Calculated properties

wurtzite CdSe [P63mc], +1.12% shear strain between [1-100] and [0001] | hybrid DFT (HSE06) | theoretical smallest direct gap: 1.570 eV; vs measured: unstrained CdSe (P63mc): band gap 1.7 eV (bulk)
Sr2BN2H [No. 166] | M06-SX | theoretical band gap: 4.14 eV
GaPbO3 [No. 162] | DFT (LDA) | hole mass (harmonic mean over directions): 0.492 m_e
Sc2GaN3 [I4/mmm], +2% biaxial strain in the (001) plane | hybrid DFT (HSE06) | lattice constant a: 3.196 Å | lattice constant c: 12.94 Å | density: 5.066 g/cm³ | mean distance to the nearest neighbour: 2.102 Å | shortest distance from Ga to its first shell of neighbours: 2.101 Å | longest distance from Ga to its first shell of neighbours: 2.260 Å
VCo3Al2 [No. 123], ε_[001] = +1.2%, uniaxial | DFT-PBEsol (remark: without LO-TO splitting) | highest zone-center phonon frequency: 368 cm-1
SrLa2SnO6 [No. 146] | DFT-PBEsol | theoretical band gap: 3.43 eV
Sr2PbS4 [No. 11] | r2SCAN+rVV10 | hole mass (harmonic mean over directions): 0.535 m_e
In4Al3Sb7 [No. 160] | DFT (r2SCAN) | theoretical smallest direct gap: 0.673 eV
ZrNbAs [No. 139] | PET-OMat-S (machine-learned potential) | shear modulus (Hill average): 47.78 GPa | Young's modulus (Hill average): 129.6 GPa | elastic constant C11: 171.2 GPa | elastic constant C12: 156.4 GPa | elastic constant C13: 106.0 GPa | elastic constant C33: 275.2 GPa
ScBiSe2Cl2 [Cm] | r2SCAN+D3(BJ) | hole mass (harmonic mean over directions): 3.117 m_e | highest zone-centre vibration of the computed cell: 302.0 cm⁻¹ | energy of mixing from BiSeCl and ScSeCl in the P63mc structure: -25.16 meV/atom
TaAu5 [No. 12], (001) plane strained biaxially by +3% | LDA (VWN) | density of states within about 0.2 eV of the Fermi level: 0.532 states/eV per atom
AlB2N3 [No. 115] | hybrid DFT (HSE06) | lattice constant a: 2.699 Å | lattice constant c: 11.84 Å | density: 3.489 g/cm³ | mean distance to the nearest neighbour: 1.657 Å | shortest distance from Al to its first shell of neighbours: 1.808 Å | longest distance from Al to its first shell of neighbours: 1.819 Å
Pt4Ag [R-3m] | HISS | density of states within about 0.2 eV of the Fermi level: 0.711 states/eV per atom
ordered NaMgSb0.5As0.5 [No. 129], 2/2 superlattice | PET-OMat-S (machine-learned potential) | elastic constant C44: 14.33 GPa | Poisson's ratio (Hill average): 0.251 | longitudinal speed of sound in a polycrystal: 4.053 km/s | transverse speed of sound in a polycrystal: 2.336 km/s | elastic Debye temperature: 261.7 K
CsTlPdS2 [No. 8] | HSEsol | volume: 26.6 Å³/atom
TaRu3Si2 [No. 123] | DFT-PBEsol | volume: 13.3 Å³/atom
Sc2S3 [No. 60] | evGW0@r2SCAN | theoretical band gap: 2.90 eV; vs measured: Sc2S3 (Fddd): optical gap 2.53 eV (at an unstated temperature, by diffuse reflectance, on a powder)
Pd5Al3 [No. 65] | DFT-PBEsol | density of states within about 0.2 eV of the Fermi level: 0.380 states/eV per atom | shear modulus (Hill average): 54.06 GPa | Young's modulus (Hill average): 147.2 GPa | Poisson's ratio (Hill average): 0.362 | longitudinal speed of sound in a polycrystal: 5.265 km/s | transverse speed of sound in a polycrystal: 2.449 km/s
AlInSi2O7 [No. 5] | HSE06+BSE | binding energy of the lowest direct exciton: 0.563 eV | energy of the lowest bright exciton: 4.925 eV | refractive index at 589 nm with excitons: 1.829
Ge3Si2C [No. 156], +1% (10-10) biaxial strain, out-of-plane dimension fixed | DFT (r2SCAN) | density of states within about 0.2 eV of the Fermi level: 0.065 states/eV per atom | energy relative to the unstrained cell: 2.737 meV/atom | mean in-plane stress, positive in tension: 2.339 GPa
ordered LaPtI0.5Br0.5 [No. 12] | r2SCAN+D3(BJ) (remark: doubtful) | mean electron effective mass: 1.93 m_e
Rb2YScS4 [No. 164] | DFT (r2SCAN) | mean electron effective mass: 0.79 m_e
Sb3Te2 [No. 166] | hybrid DFT (HSE06) | volume: 31.3 Å³/atom
La2MgZnN [No. 123], at p = 4.5 GPa | hybrid DFT (HSE06) (remark: without LO-TO splitting) | highest zone-center phonon frequency: 581 cm-1
EuCuGe3 [No. 107] | MACE-MPA-0 (machine-learned potential) | bulk modulus: 62 GPa
Zr3SiS [No. 63] | DFT-PBEsol | bulk modulus: 140 GPa
TiTaAgAl5 [P4/mmm] | optB88-vdW (remark: doubtful: it includes the strain energy of another functional's geometry) | formation energy: -0.17 eV/atom
TiMoGeC3 [No. 156], (0001) plane strained biaxially by -1.6% | hybrid DFT (HSE06) | density of states within about 0.4 eV of the Fermi level: 0.107 states/eV per atom | energy relative to the unstrained cell: 8.449 meV/atom | mean in-plane stress, positive in tension: -6.801 GPa
MgHg2Te3 [P3m1] | DFT (r2SCAN) | theoretical band gap: 0.22 eV
Hf2ZrSeTe5 [No. 156], at p = 4 GPa | r2SCAN+D3(BJ) | volume: 26.8 Å³/atom
Mg3Ir2RuIn3 [No. 189] | SevenNet-l3i5 (machine-learned potential) (remark: without LO-TO splitting) | highest zone-center phonon frequency: 295 cm-1
ordered Sc0.4In0.2Al0.4N [No. 12], (001) plane strained biaxially by +2% | DFT-PBEsol | energy relative to the unstrained cell: 10.27 meV/atom | mean in-plane stress, positive in tension: 7.614 GPa